| Compound | Symmetry | System | measured | Method | Remark | Result |
|---|---|---|---|---|---|---|
| Mg2Cu | Fm-3m | - | - | CHGNet 0.3.0 (machine-learned potential) | - | longitudinal speed of sound in a polycrystal 4.282 km/s; transverse speed of sound in a polycrystal 1.956 km/s; elastic Debye temperature 240.8 K |
| PbCd3S4 | Cm | - | - | DFT-HSE06 | - | volume 27.5 Å³ per atom |
| 2H β-CuCNS | - | -3% [11-20] uniaxial strain | unstrained CuCNS (Pbca): volume = 16.53 Å³/atom (diffraction) | DFT-PBEsol | - | volume 16.5 Å³ per atom |
| LiIO3 | P63 | +2% uniaxial strain along [0001] | - | DFT (LDA) | - | mean electron mass 0.59 electron masses |
| MoAgCl6 | R-3 | -1% [1-100] uniaxial strain | - | DFT-HSE06 | doubtful | theoretical band gap 0.76 eV |
| Sc4PtNi2Ge | R-3m | - | - | DFT-PBEsol | - | volume 16.5 Å³ per atom |
| t-Te | - | - | highest zone-centre phonon = 142 cm⁻¹ (crystalline tellurium, Raman scattering) | DFT (LDA) | without LO-TO splitting | top optical phonon 126 cm⁻¹ |
| Ir7Ga | Fm-3m | - | - | DFT-r2SCAN | - | energy of formation -0.09 eV per atom |
| Sc3Cu4 | I4/mmm | +1.6% equibiaxial strain in (001) | - | r²SCAN+rVV10 | - | density of states within about 0.2 eV of the Fermi level 0.483 states/eV per atom; spin polarisation near the Fermi level 26.69 %; largest spin moment on one atom 0.321 μB |
| RbSmO2 | R-3m | uniaxial strain ∥ [0001]: +1.5%, transverse dimensions constant | - | DFT-PBEsol | - | net moment 1.25 μB per atom |
| Os6BSi2 | P-62m | - | - | DFT-HSE06 | without LO-TO splitting | top optical phonon 675 cm⁻¹ |
| InAl2C | P63/mmc | - | - | DFT-r2SCAN | - | density 5.092 g/cm³; mean distance to the nearest neighbour 2.319 Å; lattice constant a 3.126 Å; lattice constant c 13.94 Å; mean distance from the In site to its 12 nearest neighbours 3.087 Å |